Calculated properties

ordered Hf$_{0.2}$Ti$_{0.8}$C (I4/m), neutral titanium vacancy (V$_{Ti}$), 40-atom cell; r²SCAN; D(E) averaged from about 0.4 eV below to about 0.4 eV above E$_F$: 0.219 states/eV per atom
Mo$_2$WTaSe$_8$ (Imm2), aluminum incorporated on the molybdenum sublattice (Al$_{Mo}$), 1 in 4; r²SCAN+D3(BJ)-ATM (remark: doubtful: the cells may differ in a second way, such as a distortion that only some of them made, so their differences needn't come from the stated change); D(E) averaged from about 0.4 eV below to about 0.4 eV above E$_F$: 0.481 states/eV per atom
Mo$_3$Ta (P4/mmm), lead incorporated on the molybdenum sublattice (Pb$_{Mo}$) (site 1 of 4), 1 in 24; HSE06; D(E) averaged from about 0.4 eV below to about 0.4 eV above E$_F$: 0.419 states/eV per atom
L10 NiFe (P4/mmm); HSE12 (remark: doubtful: it relaxed to a cell whose proportions differ from the given one's by over 8%); D(E) averaged from about 0.4 eV below to about 0.4 eV above E$_F$: 0.245 states/eV per atom; DOS spin polarization near E$_F$: -16.73 %; largest on-site spin moment: 3.508 μB [experimental value: NiFe (alloy, Fm-3m): ordered moment = 2.6 μB (for Fe, neutron diffuse scattering)]
Al$_5$Ga (P$\bar{6}$m2), tin incorporated on the gallium sublattice (Sn$_{Ga}$), 1 in 4; PBEsol+D3(BJ); D(E) averaged from about 0.4 eV below to about 0.4 eV above E$_F$: 0.405 states/eV per atom
Ir3Rh5Co8 (P3m1), Cu substituting for Co (site 8 of 8), 12.5% Cu; GGA-PBEsol; D(E) averaged from about 0.4 eV below to about 0.4 eV above E$_F$: 1.132 states/eV per atom; DOS spin polarization near E$_F$: -18.96 %; total magnetic moment per cell: 13.06 μB; largest on-site spin moment: 1.815 μB
In$_4$Ag$_3$Ba (P4/mmm), cesium incorporated on the barium sublattice (Cs$_{Ba}$), 1 in 4; optPBE-vdW; D(E) averaged from about 0.4 eV below to about 0.4 eV above E$_F$: 0.457 states/eV per atom
Mo3IrPt2 (P2/m); GGA-PBEsol; D(E) averaged from about 0.4 eV below to about 0.4 eV above E$_F$: 0.592 states/eV per atom
In$_2$Ir$_3$Zr$_2$ (R$\bar{3}$m), neutral zirconium vacancy (V$_{Zr}$), 28-atom cell; vdW-DF; D(E) averaged from about 0.4 eV below to about 0.4 eV above E$_F$: 0.430 states/eV per atom
Ti$_8$C$_3$P$_2$N$_3$ (P$\bar{3}$m1); LDA; D(E) averaged from about 0.4 eV below to about 0.4 eV above E$_F$: 0.347 states/eV per atom
Zn$_4$Pt$_3$La$_2$Mg (P$\bar{4}$m2); GGA-PBEsol; D(E) averaged from about 0.4 eV below to about 0.4 eV above E$_F$: 0.514 states/eV per atom
ordered La$_3$In$_{0.75}$Ga$_{0.25}$ (P4/mmm), zirconium incorporated on the lanthanum sublattice (Zr$_{La}$) (site 3 of 5), 1 in 24; GGA-PBEsol; D(E) averaged from about 0.4 eV below to about 0.4 eV above E$_F$: 1.171 states/eV per atom
Pd$_3$Ge$_4$ (R$\bar{3}$m); BEEF-vdW; D(E) averaged from about 0.4 eV below to about 0.4 eV above E$_F$: 0.390 states/eV per atom
Al$_3$GaW$_3$Ge$_2$ (C2), indium incorporated on the aluminum sublattice (In$_{Al}$) (next to 3 Ga, 2 Ge and 5 W), 1 in 9; rev-vdW-DF2; D(E) averaged from about 0.4 eV below to about 0.4 eV above E$_F$: 0.345 states/eV per atom
AuAg2S2 (I4/mmm), Se substituting for S, 1 in 10; HISS; D(E) averaged from about 0.4 eV below to about 0.4 eV above E$_F$: 0.184 states/eV per atom
InCuAgPd$_2$ (R3m); optPBE-vdW; D(E) averaged from about 0.4 eV below to about 0.4 eV above E$_F$: 0.510 states/eV per atom